Simulation summary

lithium niobium oxide Li$_{8}$Nb$_{2}$O$_{9}$ (P-1) / r2SCAN meta-GGA / ε(0) 19.8
tetragonal copper(I) sulfide, T/K = 300 / r2SCAN meta-GGA / κ$_{L}$ 1.1 W m⁻¹ K⁻¹ / κ$_{lat}$ without phonon-isotope scattering 1.1 W m⁻¹ K⁻¹ / polycrystalline lattice thermal conductivity (100 nm grain size) 0.91 W m⁻¹ K⁻¹ / thermal diffusivity due to phonons 0.41 mm²/s / isochoric volumetric heat capacity 2.66 MJ/(m³ K) / anharmonic phonon linewidth as a percentage of phonon frequency (weighted by heat capacity) 6.3 [lab value: Cu2S (phase not stated): thermal conductivity = 0.418 W/(m K) (293.2 K)]
calcium hexaborate (CaB$_{6}$O$_{10}$) (P2$_{1}$/c) / r2SCAN meta-GGA / c$_{v}$ at 298 K 0.816 J/(g K)
Si2Se (Cmcm), holes / r2SCAN with spin–orbit coupling (remark: The undoped crystal's own electrons and holes change the coefficient by 10 μV/K or more up to 10¹⁹ per cm³ at 300 K, up to 10²⁰ at 600 K and up to 10²⁰ at 900 K, and the second set's often at heavier doping and lower temperature too. Those values, of which some even have their sign reversed, hang on the gap, and on giving electrons and holes the same relaxation time. r2SCAN usually makes a gap too narrow. HSE06 gives these bands a gap of 0.50 eV) / Seebeck coefficient α for a doping density of 1e+18/cm³ at 300 K 13 uV/K / Seebeck coefficient α for a doping density of 1e+19/cm³ at 300 K 162 uV/K / Seebeck coefficient α for a doping density of 1e+20/cm³ at 300 K 71 uV/K
Bi$_{2}$Ge$_{2}$Se$_{5}$ (P-3m1) / r2SCAN+rVV10 (remark: has imaginary modes) / largest imaginary phonon frequency -67 cm-1 / high-frequency edge of the phonon DOS 190 cm-1
potassium gold sulfide K$_{4}$Au$_{6}$S$_{5}$ (P-62c) / r2SCAN+rVV10 and r2SCAN / Fröhlich α (electrons) 1.12 / polaronic binding energy of a conduction electron 20 meV / electron-polaron mass m$_{pol}$ 0.38 mₑ / hole Fröhlich parameter α$_{h}$ 3.89 / polaron binding energy E$_{p}$ (holes) 72 meV / polaron-renormalised hole mass 13 mₑ
NiCo3O8 (R-3m) / r2SCAN+U+rVV10 and HSE06 / optical dielectric constant 8.31 / ε$_{0}$ − ε$_{∞}$ 3.30 / index of refraction (n) 2.88 / birefringence 1.484 / normal-incidence reflectance below the band gap 0.235 / electronic contribution to the polarizability 20.0 Å³ per formula unit
erbium sulfide ErS$_{2}$ (P2$_{1}$/c) / r2SCAN meta-GGA / ε(0) 21.5
CdSSeZn (P3m1) / r2SCAN meta-GGA / rms displacement of Cd along c at 298 K 0.124 Å / rms vibrational amplitude of cadmium in a direction perpendicular to c at 298 K 0.143 Å / rms displacement of Zn along c at 298 K 0.116 Å / rms vibrational amplitude of zinc in a direction perpendicular to c at 298 K 0.121 Å / rms displacement of Se along c at 298 K 0.103 Å / rms vibrational amplitude of selenium in a direction perpendicular to c at 298 K 0.128 Å
Ba7CaIr2O12 (R32) / r2SCAN meta-GGA / Ba phonon band center 105 cm-1 / Ca phonon band center 232 cm-1 / Ir phonon band center 174 cm-1 / O phonon band center 346 cm-1
Mg$_{4}$S$_{6}$Si (Cc) / r2SCAN meta-GGA / energy above hull (E$_{hull}$) 44 meV atom⁻¹ / cohesive energy per atom 4.07 eV per atom / D$_{calc}$ 2.22 g/cm^3
yttrium ruthenium oxide Y$_{6}$RuO$_{12}$ (R-3), T/K = 300 / r2SCAN meta-GGA / κ$_{L}$ 3.3 W m⁻¹ K⁻¹ / κ$_{lat}$ without phonon-isotope scattering 3.4 W m⁻¹ K⁻¹ / polycrystalline lattice thermal conductivity (100 nm grain size) 2.5 W m⁻¹ K⁻¹ / thermal diffusivity due to phonons 1.4 mm²/s / isochoric volumetric heat capacity 2.47 MJ/(m³ K) / anharmonic phonon linewidth as a percentage of phonon frequency (weighted by heat capacity) 2.8
lithium lanthanum niobium oxide LiLa$_{2}$NbO$_{6}$ (P2$_{1}$/c), T/K = 300 / r2SCAN meta-GGA / median free path of the heat carriers 18 nm / median group speed of heat-conducting phonon modes 2.5 km s⁻¹ / median heat-carrier lifetime 5.5 ps
barium palladium selenide Ba$_{6}$PdSe$_{5}$ (C2/m) / r2SCAN+rVV10 / high-frequency edge of the phonon DOS 168 cm-1 / maximum ω$_{LO}$(Γ) 168 cm-1 / mean vibrational frequency 93 cm-1 / Debye temperature Θ$_{D}$ based on the mean phonon frequency ⟨ω⟩ 178 K / largest frequency gap in the phonon band structure 0 cm-1 / E$_{ZPE}$ 17.3 meV atom⁻¹
potassium cadmium trichloride (KCdCl$_{3}$) (Pnma) / HSE06 hybrid DFT / optical dielectric constant 2.95 / index of refraction (n) 1.72 / birefringence 0.042 / normal-incidence reflectance below the band gap 0.070 / electronic contribution to the polarizability 11.8 Å³ per formula unit [lab value: refractive index = 1.7 (powder, at 589 nm, least principal value, grain immersion in white light)]
Ag$_{3}$Cu$_{3}$P$_{2}$S$_{8}$ (P1), holes / HSE06 with spin–orbit coupling / peak thermoelectric power factor per relaxation time at 300 K 5.6 ×10¹⁰ W/(m K² s) / peak thermoelectric power factor per relaxation time at 600 K 18 ×10¹⁰ W/(m K² s) / peak thermoelectric power factor per relaxation time at 900 K 30 ×10¹⁰ W/(m K² s)
Sc-Mg-Ru compound Sc$_{3}$MgRu$_{2}$ (P4/mmm) / r2SCAN meta-GGA / rms displacement of Sc along c at 298 K 0.085 Å / rms vibrational amplitude of scandium in a direction perpendicular to c at 298 K 0.081 Å / rms displacement of Mg along c at 298 K 0.106 Å / rms vibrational amplitude of magnesium in a direction perpendicular to c at 298 K 0.105 Å / rms displacement of Ru along c at 298 K 0.087 Å / rms vibrational amplitude of ruthenium in a direction perpendicular to c at 298 K 0.068 Å
gallium aluminum telluride Ga$_{2}$AlTe$_{3}$ (C2/m) / r2SCAN+rVV10 / mean force-constant self-term for Ga 126 N/m / mean force-constant self-term for Al 140 N/m / mean force-constant self-term for Te 107 N/m
InO$_{6}$TeY (P-31c), T/K = 300 / r2SCAN meta-GGA / lattice thermal conductivity along the a axis 10 W m⁻¹ K⁻¹ / κ$_{L}$ along b 10 W m⁻¹ K⁻¹ / c-axis lattice thermal conductivity 7.4 W m⁻¹ K⁻¹
AgInP$_{2}$Se$_{6}$ (P-31c) / HSE06 with spin–orbit coupling / Seebeck coefficient S of the undoped material at 900 K -643 uV/K
Ag$_{3}$FO$_{4}$Se (P-43m), conduction electrons / r2SCAN with spin–orbit coupling (remark: The undoped crystal's own electrons and holes change the coefficient by 10 μV/K or more up to 10¹⁸ per cm³ at 600 K and up to 10¹⁹ at 900 K, and the second set's often at heavier doping and lower temperature too. Those values hang on the gap, and on giving electrons and holes the same relaxation time. r2SCAN usually makes a gap too narrow. HSE06 gives these bands a gap of 1.97 eV) / Seebeck coefficient α for a doping density of 1e+18/cm³ at 900 K -301 uV/K / Seebeck coefficient α for a doping density of 1e+19/cm³ at 900 K -285 uV/K / Seebeck coefficient α for a doping density of 1e+20/cm³ at 900 K -130 uV/K
SrAlSi (P-6m2) / r2SCAN meta-GGA / √⟨u²⟩ per Cartesian component for Sr at 298 K 0.093 Å / √⟨u²⟩ per Cartesian component for Al at 298 K 0.115 Å / √⟨u²⟩ per Cartesian component for Si at 298 K 0.100 Å
FLa$_{2}$NTe (I-4m2), T/K = 300 / r2SCAN meta-GGA / ω at 50% κ$_{ph}$ accumulation 57 cm-1 / ω at 90% κ$_{ph}$ accumulation 305 cm-1
spinel Y2MgS4 (Fd-3m) / r2SCAN meta-GGA / optical dielectric constant 4.91 / ε$_{0}$ − ε$_{∞}$ 6.87 / index of refraction (n) 2.22 / birefringence 0.000 / normal-incidence reflectance below the band gap 0.143 / electronic contribution to the polarizability 23.4 Å³ per formula unit